Calculated properties

At the PET-OMat-S (machine-learned potential) level, MoTa5C3N3 (#156) (under uniaxial strain of -1% in the [11-20] direction) shows a volume of 11 Å³/atom.
According to DFT (PBEsol), wurtzite AlN (P63mc) (+1.5% biaxial strain in the (0001) plane, other dimensions held) has a computed smallest direct gap of 3.748 eV. Experiment gives unstrained AlN (wurtzite, P63mc) a band gap of 6.2 eV (300 K, direct).
According to PBE+D3(BJ), 2H-WSe2 (P63/mmc) (-3% uniaxial strain along [0001]) has an energy relative to the unstrained cell of 4.616 meV/atom and a uniaxial stress, positive in tension of -2.602 GPa.
At the DFT (PBEsol) level, Cd4HgSe5 (I-4m2) shows a shear modulus (Hill average) of 15.16 GPa, a Young's modulus (Hill average) of 41.45 GPa, an elastic constant C11 of 77.65 GPa, an elastic constant C12 of 32.67 GPa, an elastic constant C13 of 46.33 GPa and an elastic constant C33 of 62.96 GPa.
According to DFT (PBEsol), ordered In0.75Ga0.25N (#6) has a shortest distance from N to its first shell of neighbours of 1.937 Å and a longest distance from N to its first shell of neighbours of 2.184 Å.
At the r2SCAN meta-GGA level, TaWSe4 (P-6m2) (+1.5% biaxial strain in the (0001) plane) shows a computed band gap of 0.0 eV.
At the PET-OMat-S (machine-learned potential) level, GeSiCSn (P3m1) shows a volume of 19 Å³/atom.
According to WC, CaF2-type Al2Pt has a volume of 17 Å³/atom. Experiment gives Al2Pt (Fm-3m) a volume of 17.20 Å³/atom (diffraction).